First-principles data

Task: estimate the r2SCAN+rVV10 result for HgMgSi$_{2}$P$_{4}$ (I$\bar{4}$).
Answer: density 4.05 g/cm³, energy above competing phases -2 meV/atom and cohesive energy 3.63 eV/atom

Q: What does GGA-PBEsol give for the (113) facet of MoWB (Fmmm)?
A: The surface energy is 3.38 J/m².

Q: What does r2SCAN meta-GGA give for the (112) facet of MoBi$_{14}$O$_{24}$ (P1)?
A: The surface energy is 0.25 J/m².

Q: What does r2SCAN+rVV10 give for ZnCu$_{2}$SiTeS$_{3}$ (P1)?
A: The density is 4.70 g/cm³, the energy above competing phases is 46 meV/atom and the cohesive energy is 3.83 eV/atom.

Q: What does r2SCAN meta-GGA give for Ti3InH (Pm-3m)?
A: The volume is 14.6 Å³ per atom.

Task: estimate the r2SCAN meta-GGA result for GaFeV$_{4}$ (C2/m).
Answer: energy of formation -0.11 eV per atom

Q: What does r2SCAN meta-GGA give for BaPdGe2 (Pmmn)?
A: The resistivity at 300 K of a square wire 8 nm wide in r2SCAN, with any correction for spin-orbit coupling is 32.6 μΩ cm, the Drude lifetime of the electrons at 300 K in r2SCAN, with any correction for spin-orbit coupling is 10.5 fs, the phonon-limited resistivity at 77 K by Ziman's formula in r2SCAN, with any correction for spin-orbit coupling is 5.73 μΩ cm, the plasma energy in r2SCAN is 3.95 eV, the rise of the phonon-limited resistivity with temperature at 300 K in r2SCAN, with any correction for spin-orbit coupling is 0.349 % per K and the ratio of the highest to the lowest resistivity by direction in r2SCAN, with any correction for spin-orbit coupling is 14.28.

Q: What does r2SCAN meta-GGA give for Gd2OSe2 (Pnma)?
A: The largest atomic moment is 6.87 μB, the magnetisation is 0.00 T and the lead of parallel spins over the best other order is -5 meV per magnetic atom.

Q: What does r2SCAN meta-GGA give for rutile GeO$_{2}$ (P4$_{2}$/mnm)?
A: The electronic permittivity by r2SCAN is 3.99.
As measured, GeO2 (P42/mnm) has an electronic permittivity of 4.4 (along c).

Q: What does r2SCAN meta-GGA give for V$_{3}$CP (Cmcm)?
A: The energy of formation is -0.79 eV per atom.

Task: estimate the r2SCAN+rVV10 result for IrAgK$_{2}$Cl$_{6}$ (P$\bar{3}$m1).
Answer: energy of formation -1.35 eV per atom

Q: What does PBE0 give for MgBeTe2 (I-42d)?
A: The calculated least direct gap is 3.51 eV, the density is 4.35 g/cm³ and the energy above competing phases is 40 meV/atom.

Task: estimate the r2SCAN meta-GGA result for AlTa$_{3}$B$_{8}$ (P6/mmm).
Answer: density 10.10 g/cm³, energy above competing phases 86 meV/atom, cohesive energy 6.91 eV/atom and states at Fermi level 0.24 per eV per atom

Task: estimate the r2SCAN meta-GGA result for Zn$_{4}$KP$_{3}$ (R$\bar{3}$m) (temperature: 300, doping: 20).
Answer: conductivity mass with 10²⁰ electrons per cm³ at 300 K 0.36 mₑ, complexity factor with 10²⁰ electrons per cm³ at 300 K 14.5, peak power factor with electrons at 300 K for 10 fs 34.3 μW/(cm K²), peak power factor with electrons at 300 K for 10 fs along the best axis 50.1 μW/(cm K²), ratio of the best axis's peak power factor with electrons at 300 K to the worst axis's at that doping 17.0 and conductivity mass with 10²⁰ holes per cm³ at 300 K 0.56 mₑ

Task: estimate the r2SCAN meta-GGA result for Ir$_{2}$Ni (Immm).
Answer: shear modulus 170 GPa and Young's modulus 435 GPa

Q: What does r2SCAN+D4 give for Sc$_{2}$CI$_{2}$ (R$\bar{3}$m)?
A: The shear modulus is 22 GPa and the Young's modulus is 57 GPa.